AgCu5P (space group P4/mmm) (-1.2% biaxial strain in the (100) plane) was studied in MACE-MPA-0 (machine-learned potential), where its V/N equals 13.6 Å^3/atom.
Within r²SCAN, hexagonal V5Ge3 (space group #193) (remark: doubtful) is found to have a V/N of 14.1 Å^3/atom. In the lab, V5Ge3 (P63/mcm) shows a volume of 14.23 Å³/atom (diffraction).
SbO2IF8 (space group P21/c) was studied in rVV10 (remark: without LO-TO splitting), where its highest phonon wavenumber at q = 0 (without LO–TO splitting) equals 731 cm⁻¹.
Within r²SCAN, trigonal Ga2Zn2YCa (space group #164) ((0001) in-plane biaxial strain of +1%) is found to have a length of lattice vector a of 4.441 Å, a c-axis length of 7.399 Å, a volumetric mass density of 5.245 g/cc, an avg. NN distance rNN of 2.764 Å, a smallest first-neighbour distance of yttrium of 3.053 Å and a largest Y–ligand distance in the first coordination shell of 3.053 Å.
tetragonal MoHf4C2N3 (space group #107) was studied in SevenNet-l3i5 (machine-learned potential), where its stiffness matrix element C11 equals 457.3 GPa, its stiffness matrix element C12 equals 234.6 GPa, its stiffness matrix element C13 equals 154.2 GPa, its stiffness matrix element C33 equals 231.5 GPa and its stiffness matrix element C44 equals -7.28 GPa.
Within r²SCAN, tetragonal Sn3Ga5 (space group #123) is found to have a D(E) averaged from about 0.2 eV below to about 0.2 eV above EF of 0.445 states/eV per atom.
Cr3N2 (space group R-3c) was studied in GGA-PBEsol, where its D(E) averaged from about 0.2 eV below to about 0.2 eV above EF equals 0.950 states/eV per atom, its Voigt–Reuss–Hill shear modulus equals 155.5 GPa, its polycrystalline Young's modulus (Hill) equals 403.5 GPa, its stiffness matrix element C11 equals 527.8 GPa, its stiffness matrix element C12 equals 177.7 GPa and its stiffness matrix element C13 equals 264.3 GPa.
Within r²SCAN, rhombohedral GaZnNi2Y4 (space group #166) is found to have a stiffness matrix element C33 of 125.2 GPa, a stiffness matrix element C44 of 33.90 GPa, a VRH Poisson's ratio of 0.308, a longitudinal sound velocity vl (polycrystalline) of 4.540 km s⁻¹, an isotropic aggregate VS of 2.393 km s⁻¹ and a Debye temperature (elastic) of 288.9 K.
Within RPA@r2SCAN, cubic perovskite BaMoO3 (space group Pm-3m) is found to have an E_form of -2.57 eV atom⁻¹. Experiment gives it a formation enthalpy of -1227 kJ/mol (give or take 0.031, at 298 K, by bomb calorimetry and emf).
2H-copper aluminum dioxide (space group #194) (uniaxial strain ∥ [11-20]: +0.8%) was studied in DD-r2SCANH, where its calculated smallest valence-to-conduction band gap at the same k-point equals 4.291 eV.
Within GGA-PBEsol, tetragonal Sn3Cu3Ag (space group #107) is found to have a V/N of 18.0 Å^3/atom.
ε-SnAg3 was studied in HISS, where its calculated energy gap equals 0.00 eV. Experiment gives SnAg3 (Pmmn) a band gap of 0 eV (a metal, no gap).
rhombohedral ZnW2C (space group #166) was studied in PET-OMAD-S (machine-learned potential), where its V/N equals 12.8 Å^3/atom.
Within r²SCAN, Hg4Zn4SeSTe6 (space group P1) (+3.6% biaxial strain in the (001) plane) is found to have a strain energy of 18.43 meV/atom and an average in-plane normal stress (+ tensile, − compressive) of 2.679 GPa.
Within GGA-PBEsol, monoclinic AlIn2P2As (space group #8) is found to have an isotropic aggregate VS of 2.767 km s⁻¹ and a Debye temperature (elastic) of 316.8 K.
rosiaite-type nickel(II) antimonate (space group #162) (at a pressure of 4.5 GPa) was studied in HSE06, where its maximum local spin moment equals 1.772 μB. Experimentally, NiSb2O6 (P42/mnm) at ambient pressure has an ordered moment of 1.6 μB (for Ni, 1.5 K, neutron powder diffraction).